YLuAl2O6 (P-3m1) (-1% biaxial strain in the (10-10) plane) was studied in r2SCAN, where its direction-averaged hole mass m_h (harmonic mean) equals 1.266 mₑ, its strain energy E_s equals 2.423 meV per atom and its average of the two in-plane principal stresses (tension taken as positive) equals -3.106 GPa.

Within MACE-MPA-0 (machine-learned potential), Ni3PtSi4 (P21) (+3% uniaxial strain parallel to [001]) is found to have a strain energy E_s of 2.475 meV per atom and a tension-positive uniaxial stress of 2.076 GPa.

Within PBE, IrMo (R-3m) is found to have an in-plane ρ_0 × λ (⊥ c) of 4.867 10⁻¹⁶ Ω m² and an out-of-plane (c-axis) ρλ product of 7.150 10⁻¹⁶ Ω m².

Within PBE, ZnMgSi2N4 (P21) (-3% uniaxial strain parallel to [001]) is found to have a strain energy E_s of 7.952 meV per atom and a tension-positive uniaxial stress of -7.915 GPa.

When KMnF3 (Pm-3m) is measured, the bulk modulus is 64.89 GPa (perovskite, single crystal, 298 K, adiabatic, ultrasonic pulse). cubic perovskite KMnF3 (Pm-3m) was studied in PBE (remark: not the ground state), where its bulk modulus K equals 63 GPa.

Pt3Ti3GeSi2 (P-6) was studied in TPSS (remark: doubtful: it includes the strain energy of another functional's geometry), where its E_f equals -0.92 eV per atom.

Within PBEsol, SiSe2 (P3121) (+1% biaxial strain in the (0001) plane) is found to have a lowest ω_opt(Γ) (< 0 if imaginary) of 27.85 cm-1.

Within PBEsol, Zn2AuV (P4/mmm) (fixed MnAuZn2 cell) is found to have an average nearest-neighbor distance ⟨d_NN⟩ of 2.663 Å and a mean V-site bond distance (CN = 12) of 2.687 Å.

In experiments on LiCaAlF6 (P-31c), the volume is 11.63 Å³/atom (diffraction). LiCaAlF6 (LiCAF) (P312) was studied in PBE, where its atomic volume equals 12.2 A^3/atom.

Within r2SCAN, Sn2Cu3Ag3 (P-6m2) (+1.2% uniaxial strain parallel to [1-100]) is found to have a N(E) within ~0.2 eV of E_F of 0.251 states/eV per atom, a strain energy E_s of 0.590 meV per atom and a tension-positive uniaxial stress of 1.012 GPa.

SnSi2Ge3 (P3m1) was studied in SevenNet-l3i5 (machine-learned potential), where its E_f equals 0.05 eV per atom.

MnLi3B2O6 (P21/c) was studied in r2SCAN, where its magnetic moment equals 0.00 μ_B/atom.

Within PBEsol, Cd6Se5Te (P3m1) is found to have an a-axis length of 4.348 Å, a c-axis length of 21.33 Å, a D_calc of 5.693 g cm⁻³ and an average nearest-neighbor distance ⟨d_NN⟩ of 2.648 Å.

Within PET-MAD-S 1.6 (machine-learned potential), Al2Sn (Immm) (remark: without LO-TO splitting) is found to have a highest-frequency Γ mode without LO–TO splitting of 284 cm-1.

Within PET-OMAD-S+D3(BJ) (machine-learned potential), GaAlIn2O6 (R3) (ε_biax = -1.2% in the (0001) plane) is found to have a strain energy E_s of 3.714 meV per atom and an average of the two in-plane principal stresses (tension taken as positive) of -4.709 GPa.

In experiments on unstrained In2O3 (Ia-3), the electron mass is 0.3 m_e (crystalline). corundum-type indium oxide (-3% uniaxial strain parallel to [0001]) was studied in PBE, where its average electron effective mass equals 0.16 mₑ.

Ga3N2Sb (P3m1) was studied in PBE, where its atomic volume equals 17.0 A^3/atom.

Within r2SCAN, an atomically thin sheet of AlSe (aluminum monoselenide) is found to have an average nearest-neighbor distance ⟨d_NN⟩ of 2.449 Å, a vertical distance between the top and bottom atoms of 4.857 Å, an a-axis length of 3.755 Å and a mean Al-site bond distance (CN = 4) of 2.481 Å.

Within MACE-MPA-0 (machine-learned potential), AlB2Sb2P (P3m1) is found to have a lowest ω_opt(Γ) (< 0 if imaginary) of 11.29 cm-1.

Within SCAN, an atomically thin sheet of NbSe2 (niobium diselenide) (-1% uniaxial strain along the shortest lattice vector) is found to have a work function φ of 5.65 eV.

Within HSE06@PBE, Na3BS3 (C2/c) (+4.5% shear strain between [001] and [010]) is found to have a calculated energy gap of 3.67 eV.

Within PBEsol, Sc3Al2N5 (C2/m) is found to have a D_calc of 4.233 g cm⁻³, an average nearest-neighbor distance ⟨d_NN⟩ of 2.079 Å, an a-axis length of 9.566 Å, a b-axis length of 4.378 Å, a c-axis length of 6.747 Å and a ∠(a, c) of the conventional cell of 134.0 deg.

Within SevenNet-l3i5 (machine-learned potential), NiCo2Ru2 (R3m) is found to have a G_VRH of 76.73 GPa, an E_VRH of 199.1 GPa, an elastic stiffness c11 of 317.5 GPa, an elastic stiffness c12 of 139.8 GPa, an elastic stiffness c13 of 64.50 GPa and an elastic stiffness c33 of 311.3 GPa.

Experimentally, unstrained GeBiSbTe4 (trigonal, R-3m) has a band gap of 0.2 eV. Within LDA, GeBiSbTe4 (R3m) (+1.2% uniaxial strain parallel to [1-100]) is found to have a calculated lowest direct band-gap energy E_dir of 0.252 eV.

Within PBE, TaTiPb2O6 (P4/mmm) (+0.8% uniaxial strain parallel to [110]) (remark: doubtful) is found to have a magnetic moment of 0.06 μ_B/atom.

As measured, unstrained ZnS (F-43m) has a volume of 20.51 Å³/atom (diffraction). Within PBEsol, zincblende zinc sulfide (ε_biax = -3.6% in the (001) plane) is found to have an atomic volume of 18.6 A^3/atom.

ZrTi3NbN5 (I4mm) was studied in r2SCAN, where its atomic volume equals 10.4 A^3/atom.

Within r²SCAN+D3(BJ)-ATM, ZrSiC2 (P3m1) (ε_biax = +1.6% in the (0001) plane) is found to have a direction-averaged hole mass m_h (harmonic mean) of 1.458 mₑ.

AlInN2 (R-3m) (ε_biax = +0.5% in the (0001) plane) was studied in WC, where its atomic volume equals 10.5 A^3/atom.

Within r2SCAN, InCo6ScN2 (P4/mmm) is found to have a magnetic moment of 0.68 μ_B/atom.

Within HSE06@PBE, Ga5InP6 (R3) is found to have a calculated lowest direct band-gap energy E_dir of 2.020 eV.

Ga2SeS (R3m) was studied in r²SCAN+D3(BJ), where its atomic volume equals 23.0 A^3/atom.